Simulation summary

With MACE-MPA-0 (machine-learned potential), we obtain for Lu2Ge2O7 in C2/m a formation energy of -2.82 eV per atom.

Calculations on a (100)-oriented surface of CaRhPtGa2 in P4/nmm (8.5 Å film) with HSE06 hybrid DFT (remark: doubtful: it includes the strain energy of another functional's geometry) yield a surface energy of 1.26 J/m².

With r2SCAN meta-GGA, we obtain for a (11-20)-oriented surface of Ga2AlB2As5 in R3m (3.7 Å film) a mean distance to the nearest neighbour of 2.178 Å, a distance between the film's outermost nuclei of 2.781 Å and a shortest distance between two atoms of 1.957 Å.

Calculations on a (110)-oriented surface of Pt3AgGa2 in P4/mmm (6.1 Å film) with r2SCAN meta-GGA yield a density of states within about 0.2 eV of the Fermi level of 0.314 states/eV per atom.

With r²SCAN+D3(BJ), we obtain for a free-standing 2D crystal of orthorhombic SiP2 in Pnma (1 layer) a hole mass (harmonic mean over directions) of 1.724 m_e.

With HSE06+D3, we obtain for a free-standing 2D crystal of PtSe2 in R-3m (3 layers) a calculated band gap of 1.21 eV. As measured, PtSe2 (1T bilayer, P-3m1) has a band gap of 0.62 eV (few layers, film, 2 layers, scanning tunneling spectroscopy).

With HSE06 hybrid DFT, we obtain for the (001) surface of Ta3Mo in Pmma (9.2 Å film) a calculated band gap of 0.00 eV.

Calculations on neutral antisite tin on the germanium sublattice (Sn_Ge) (site 2 of 2) in Sn5Ge2Si3 in Imm2 (30-atom cell) with r2SCAN meta-GGA yield a mean outward shift of the defect site's first shell of neighbours of 0.129 Å and a largest shift of a host atom of 0.147 Å.